Computed values

Calculations on Al5Au5Sr2 (Pmmm) with r2SCAN yield a lattice constant a of 4.343 Å, a lattice constant b of 5.562 Å and a lattice constant c of 9.957 Å.
Calculations on bismuth replacing manganese (BiMn) in A-site-ordered perovskite Mn4Cu3EuO12 (on 1 of 8 sublattice sites) with PBEsol (remark: not the ground state) yield a lattice constant a of 7.317 Å, a mean distance from the doped site to its 6 nearest neighbours of 2.164 Å and a change in volume per atom of 5.533 %.
Calculations on phosphorus replacing nitrogen (PN) in CdThNAs (R-3m) (on 1 of 8 sublattice sites) with r2SCAN yield a lattice constant a of 4.251 Å, a lattice constant c of 33.09 Å, a mean distance from the doped site to its 4 nearest neighbours of 2.695 Å and a change in volume per atom of 3.073 %.
With PBEsol, we obtain for BiTeS (C2/m) a lattice constant a of 14.78 Å, a lattice constant b of 4.262 Å, a lattice constant c of 5.627 Å, a density of 6.918 g/cm³, a mean distance to the nearest neighbour of 2.758 Å and a β of the conventional cell of 93.13 °.
With r2SCAN, we obtain for W substituting for Sc (next to 2 As and 3 S) in Sc8As4S3 (C2/m) (1 in 16) a lattice constant a of 10.57 Å, a lattice constant b of 10.59 Å, a lattice constant c of 7.470 Å, a mean distance from the doped site to its 5 nearest neighbours of 2.563 Å and a change in volume per atom of -1.609 %.
With r2SCAN, we obtain for Ir substituting for Pt (site 1 of 7) in Pt11Al5 (P2/m) (1 in 22) a lattice constant a of 5.464 Å, a lattice constant b of 3.903 Å, a lattice constant c of 10.96 Å, a mean distance from the doped site to its 12 nearest neighbours of 2.736 Å and a change in volume per atom of -0.250 %.
With r2SCAN, we obtain for scandium replacing yttrium (ScY) in AlZnCuY3Mg3 (P-6) (on 1 of 9 sublattice sites) a lattice constant a of 7.482 Å, a lattice constant c of 4.133 Å, a mean distance from the doped site to its 11 nearest neighbours of 3.176 Å and a change in volume per atom of -1.438 %.
Calculations on Sn3Ge2S2Se8 (P-3m1) with rVV10 yield a lattice constant a of 3.840 Å and a lattice constant c of 29.11 Å.
With PBEsol, we obtain for InPt2Gd (P63/mmc) a lattice constant a of 4.545 Å, a lattice constant c of 8.942 Å, a density of 13.75 g/cm³, a mean distance to the nearest neighbour of 2.806 Å and a shortest distance between two atoms of 2.744 Å. In experiments on InPt2Gd (P63/mmc), a = 4.551, c = 8.993 Å (X-ray diffraction).
With r2SCAN, we obtain for gallium replacing zinc (GaZn) (8-fold site) in AlZn3Ag4Ca2 (C222) (on 1 of 9 sublattice sites) a lattice constant a of 5.918 Å, a lattice constant b of 5.943 Å, a lattice constant c of 11.51 Å, a mean distance from the doped site to its 8 nearest neighbours of 2.811 Å and a change in volume per atom of 0.087 %.
With r2SCAN, we obtain for nickel replacing zinc (NiZn) in wurtzite ZnS (P63mc) (on 1 of 18 sublattice sites) a lattice constant a of 3.801 Å, a lattice constant c of 6.221 Å, a mean distance from the doped site to its 4 nearest neighbours of 2.279 Å and a change in volume per atom of -0.579 %.
With r2SCAN, we obtain for Sn2Ga3NiY3 (P-62m) a lattice constant a of 7.261 Å, a lattice constant c of 4.250 Å, a density of 6.606 g/cm³, a mean distance to the nearest neighbour of 2.739 Å and a shortest distance between two atoms of 2.646 Å.
With r2SCAN, we obtain for InAgAu2 (I-4m2) a lattice constant a of 4.113 Å, a lattice constant c of 8.678 Å, a density of 13.95 g/cm³, a mean distance to the nearest neighbour of 2.908 Å and a shortest distance between two atoms of 2.908 Å.
Calculations on Be substituting for Mg (next to 5 S and 1 Se) in Mg4Pb4S7Se (C2/m) (1 in 8) with r2SCAN yield a lattice constant a of 26.95 Å, a lattice constant b of 3.944 Å, a lattice constant c of 6.853 Å, a mean distance from the doped site to its 6 nearest neighbours of 2.690 Å and a change in volume per atom of 1.087 %.
Calculations on antimony replacing silicon (Sb_Si) in Mo3V3Si2 (R32) (on 1 of 8 sublattice sites) with r2SCAN yield a lattice constant a of 6.795 Å, a lattice constant c of 8.318 Å, a mean distance from the doped site to its 12 nearest neighbours of 2.753 Å and a change in volume per atom of 1.824 %.
Calculations on Ga4Ni3RhY2 (C222) with r2SCAN yield a lattice constant a of 5.760 Å, a lattice constant b of 5.761 Å and a lattice constant c of 9.846 Å.